MoSSe [No. 187] / DFT (LDA) / calculated energy band gap 0.7 eV; vs measured: MoSSe (P3m1): optical gap = 1.78 eV (film, 1 layer, 0 K, photoluminescence of the neutral exciton)
titanium(IV) bromide [No. 15], biaxial ε∥ = -1.2%, (001) plane / DFT-PBE / average electron effective mass 3.57 m₀
Ta3TiB4 [Pm-3m] / PET-OMat-S (machine-learned potential) / formation energy from the elements -0.6 eV per atom
Pb2SSe [C2/m], +1% biaxial strain in the (001) plane / DFT-PBEsol / strain energy 1.686 meV/atom / mean in-plane stress σ∥ (positive = tensile) 1.025 GPa
Mo6CoIr [No. 200] / RPBE / DOS near EF (about ±0.2 eV) 1.220 states/eV per atom / spin polarization near the Fermi level -11.07 % / highest spin moment of any atom 1.239 μB
ordered W0.25Mo0.75 [No. 10], under uniaxial strain of +1.2% in the [001] direction / DFT (r2SCAN) (remark: doubtful) / strain energy 2.565 meV/atom
Ti2CSn MAX phase [P63/mmc], -0.8% biaxial strain in the (0001) plane / PET-MAD-S 1.6 (machine-learned potential) / strain energy 1.593 meV/atom / mean in-plane stress σ∥ (positive = tensile) -2.161 GPa
RbKSn2O3 [R-3m], +1% biaxial strain in the (0001) plane / DFT-PBEsol / strain energy 1.168 meV/atom / mean in-plane stress σ∥ (positive = tensile) 1.020 GPa
alpha-quartz silicon dioxide / HSE06@PBE / calculated energy band gap 7.8 eV; vs measured: band gap = 9.0 eV (quartz, approximate)
Li2MgSiGe2 [No. 160] / DFT-PBE / DOS near EF (about ±0.2 eV) 0.211 states/eV per atom
AlBNP [No. 187], biaxial ε∥ = -2.4%, (0001) plane / HSE06@PBE / calculated smallest valence-to-conduction band gap at the same k-point 1.370 eV
SrPbHf2O6 [No. 123] / MACE-MPA-0 (machine-learned potential) / bulk elastic modulus 168 GPa
Bi2Se2Te, ultrathin sheet, strained +0.8% along both in-plane axes / DFT (LDA) (remark: without LO-TO splitting) / maximum zone-center phonon frequency (no LO-TO splitting) 170 cm-1
fluorite-type CoSi2 [Fm-3m], +1.5% biaxial strain in the (001) plane / DFT-PBEsol / DOS near EF (about ±0.2 eV) 0.350 states/eV per atom / mean carrier speed at the Fermi energy 7.301 10⁵ m/s / strain energy 3.939 meV/atom / mean in-plane stress σ∥ (positive = tensile) 3.415 GPa
ordered Sn0.5Ge0.5S2 [No. 164], shear strain of +3.38% between the [11-20] and [0001] directions / mBJ / calculated smallest valence-to-conduction band gap at the same k-point 1.814 eV
InGa3Al2N6 [No. 8], biaxial ε∥ = -1.5%, (001) plane / DFT-PBE / a 16.64 angstrom / b lattice parameter 3.187 angstrom / unit cell dimension c 5.321 angstrom / calculated density 5.436 g/cm³ / mean NN distance 1.928 angstrom / shortest bond length from In to its first coordination sphere 2.097 angstrom
HfZrVN3 [No. 156], biaxial ε∥ = -0.8%, (0001) plane / DFT-PBEsol (remark: doubtful) / volume per atom 10 Å^3/atom
Ba3HfZr2O9 [Cmmm] / SevenNet-l3i5 (machine-learned potential) / G_Hill 91.47 GPa / Hill-averaged Young's modulus 228.4 GPa / νH 0.249 / vL (polycrystal) 6.404 km/s / transverse wave speed cT in a polycrystalline solid 3.704 km/s / θD from elastic constants 493.9 K
ZrRuSi [No. 189] / DFT (r2SCAN) / volume per atom 16 Å^3/atom; vs measured: volume = 15.78 Å³/atom (diffraction)
Mg5Zn2O7 [No. 12], under uniaxial strain of +3% in the [010] direction / DFT-PBEsol (remark: without LO-TO splitting) / maximum zone-center phonon frequency (no LO-TO splitting) 574 cm-1
Fe13Mn3 [No. 123], biaxial ε∥ = +1.5%, (001) plane / LDA (VWN) / DOS near EF (about ±0.4 eV) 1.226 states/eV per atom / spin polarization near the Fermi level 39.13 % / highest spin moment of any atom 2.211 μB
BaSr2Ti3O9 [No. 164], biaxial ε∥ = -0.5%, (0001) plane / SevenNet-0 (machine-learned potential) / strain energy 0.649 meV/atom / mean in-plane stress σ∥ (positive = tensile) -1.678 GPa
CaZn5O6 [No. 115] / SevenNet-l3i5 (machine-learned potential) / bulk elastic modulus 118 GPa
rock-salt NbC [Fm-3m] / DFT-PBEsol / DOS near EF (about ±0.2 eV) 0.359 states/eV per atom